Computed values

Mg$_2$HgZnS$_4$ (R3m, no. 160), selenium on the sulfur site (next to 4 Mg), 25% Se-doped; HISS; calculated widest gap near the Fermi level 2.543 eV; calculated gap between filled and empty levels 2.543 eV
A-type Y2O3 (P-3m1), Ag substituting for Y, 1 in 12; DFT-PBEsol; calculated widest gap near the Fermi level 3.558 eV; calculated gap between filled and empty levels 0.518 eV [expt.: undoped Y2O3 (bixbyite, Ia-3): band gap = 5.5 eV]
Cd$_3$ZnS$_4$ (Cc, no. 9); HSE12s; calculated widest gap near the Fermi level 2.377 eV; calculated gap between filled and empty levels 2.377 eV
YSc$_7$N$_8$ (Pmmm, no. 47); DFT-HSE06; calculated widest gap near the Fermi level 0.902 eV; calculated gap between filled and empty levels 0.902 eV
Li2ZnGeSe4 (Pc), Na substituting for Li (site 1 of 2), 1 in 8; DD-r2SCANH; calculated widest gap near the Fermi level 3.459 eV; calculated gap between filled and empty levels 3.459 eV [expt.: undoped Li2ZnGeSe4 (monoclinic, Pc): band gap = 1.86 eV]
MnZnF$_4$ (Pnc2, no. 30), neutral manganese self-interstitial, 24-atom supercell; r2SCAN0 (remark: not the ground state); calculated widest gap near the Fermi level 4.920 eV; calculated gap between filled and empty levels 4.920 eV; net spin moment of the cell 25 μB; largest spin moment on one atom 4.470 μB
HfS3 (P21/m), Ir substituting for Hf, 25% Ir; evGW0@r2SCAN (remark: doubtful); calculated widest gap near the Fermi level 1.071 eV [expt.: undoped HfS3 (ZrSe3 type, P21/m): optical gap = 2.8 eV (optical absorption)]
Fr$_4$ClBr$_3$ (Pm-3m, no. 221); DFT-HSE06; calculated widest gap near the Fermi level 5.009 eV; calculated gap between filled and empty levels 5.009 eV
Al$_4$P$_3$As (I-42m, no. 121); DSH; calculated widest gap near the Fermi level 2.229 eV; calculated gap between filled and empty levels 2.229 eV
BeInAlSe$_4$ (I-4, no. 82); GW (G₀W₀@r2SCAN); calculated widest gap near the Fermi level 2.830 eV; calculated gap between filled and empty levels 2.830 eV
Ca$_2$Rh$_3$AgO$_8$ (R3m, no. 160), neutral calcium vacancy (6-fold site), 56-atom supercell; DFT-HSE06 (remark: doubtful: the run may have ended in a false, metastable or unconverged electronic or spin state); calculated widest gap near the Fermi level 0.432 eV; calculated gap between filled and empty levels 0.000 eV; net spin moment of the cell 4 μB; largest spin moment on one atom 0.553 μB
mullite-type Bi$_2$Fe$_4$O$_9$; HISS (remark: not the ground state); calculated widest gap near the Fermi level 3.836 eV; calculated gap between filled and empty levels 3.836 eV; largest spin moment on one atom 4.241 μB [expt.: band gap = 2.1 eV (approximate value), ordered moment = 3.52 μB (single crystal, for Fe, 15 K, single-crystal neutron diffraction)]
Cs$_2$AuMnBr$_6$ (I4/mmm, no. 139), neutral gold self-interstitial, 30-atom supercell; r2SCAN+rVV10; calculated widest gap near the Fermi level 0.869 eV; calculated gap between filled and empty levels 0.000 eV
MgCdZn2Te4 (P3m1), Se substituting for Te (next to 4 Zn), 1 in 16; DFT-r2SCAN; calculated widest gap near the Fermi level 1.395 eV; calculated gap between filled and empty levels 1.395 eV
zinc metasilicate ilmenite, boron on the zinc site, 1 out of 8; v2-sregTM; calculated widest gap near the Fermi level 3.819 eV; calculated gap between filled and empty levels 0.000 eV
KAg$_2$FeV$_2$O$_8$ (P-3, no. 147), neutral antisite potassium on the silver sublattice, 42-atom supercell; HISS (remark: not the ground state); calculated widest gap near the Fermi level 3.919 eV; calculated gap between filled and empty levels 3.919 eV; net spin moment of the cell 15 μB; largest spin moment on one atom 4.250 μB
Cs$_2$CaCd$_2$S$_4$ (C2/m, no. 12), neutral cadmium vacancy, 36-atom supercell; BEEF-vdW (remark: doubtful: the moment doesn't fit the electron count, so bands are partly filled on this k-mesh); calculated widest gap near the Fermi level 2.325 eV; calculated gap between filled and empty levels 0.000 eV
mercurous sulfate (P2/c, no. 13), neutral sulfur vacancy, 28-atom supercell; B3LYP (remark: doubtful); calculated widest gap near the Fermi level 2.405 eV
ThCoSb (F-43m, no. 216), nickel on the cobalt site, 1 out of 8; DFT-HSE06; calculated widest gap near the Fermi level 0.996 eV; calculated gap between filled and empty levels 0.000 eV
silver indium telluride (I-42d, no. 122), manganese on the silver site, 1 out of 8; DFT-HSE06 (remark: doubtful: the moment doesn't fit the electron count, so bands are partly filled on this k-mesh); calculated widest gap near the Fermi level 0.879 eV; calculated gap between filled and empty levels 0.000 eV; net spin moment of the cell 4.5 μB; largest spin moment on one atom 4.590 μB [expt.: undoped AgInTe2 (chalcopyrite, I-42d): band gap = 0.96 eV]
K$_2$BaSnI$_6$ (R3, no. 146); SCAN0; calculated widest gap near the Fermi level 4.489 eV; calculated gap between filled and empty levels 4.489 eV
CdI2-type SiS2 (P-3m1), Ge substituting for Si, 1 in 9; HSE06+D3(BJ); calculated widest gap near the Fermi level 2.018 eV; calculated gap between filled and empty levels 2.018 eV
indium antimonide; DFT-HSE06; calculated widest gap near the Fermi level 0.435 eV; calculated gap between filled and empty levels 0.435 eV [expt.: band gap = 0.18 eV (zincblende, 298 K)]
K$_2$Pb$_2$O$_3$ (I2$_1$3, no. 199); B1WC; calculated widest gap near the Fermi level 2.478 eV; calculated gap between filled and empty levels 2.478 eV
InAl7As8 (Pmm2), Zn substituting for In, 1 in 4; DFT-r2SCAN; calculated widest gap near the Fermi level 1.601 eV; calculated gap between filled and empty levels 0.000 eV
cinnabar-type cadmium telluride (P3$_1$21, no. 152), manganese on the cadmium site, 1 out of 12; DFT-r2SCAN; calculated widest gap near the Fermi level 0.568 eV; calculated gap between filled and empty levels 0.568 eV [expt.: undoped CdTe (F-43m): band gap = 1.45 eV (bulk)]
lanthanum fluorosulfide (P-6m2, no. 187); WC; calculated widest gap near the Fermi level 1.490 eV; calculated gap between filled and empty levels 1.490 eV [expt.: LaSF (P4/nmm): band gap = 2.8 eV (optical absorption edge)]
NaSc2BiO6 (R3), neutral Bi vacancy, 40-atom cell; DFT-PBEsol; calculated widest gap near the Fermi level 1.268 eV; calculated gap between filled and empty levels 0.049 eV
K$_4$AuCuAs$_2$ (C2/m, no. 12); r2SCAN-L; calculated widest gap near the Fermi level 1.230 eV; calculated gap between filled and empty levels 1.230 eV
BaScAuSe$_3$ (P2$_1$/m, no. 11), neutral antisite gold on the scandium sublattice, 24-atom supercell; PBE0; calculated widest gap near the Fermi level 0.513 eV; calculated gap between filled and empty levels 0.490 eV
Zn$_3$S$_2$Se (Pm, no. 6), cadmium on the zinc site (site 4 of 6), 1 out of 12; DFT-HSE06; calculated widest gap near the Fermi level 2.761 eV; calculated gap between filled and empty levels 2.761 eV
barium zirconate (Imma, no. 74), lead on the barium site, 1 out of 8; DFT-PBEsol; calculated widest gap near the Fermi level 3.346 eV; calculated gap between filled and empty levels 3.346 eV [expt.: undoped BaZrO3 (perovskite, Pm-3m): band gap = 5.0 eV (powder, optical spectroscopy)]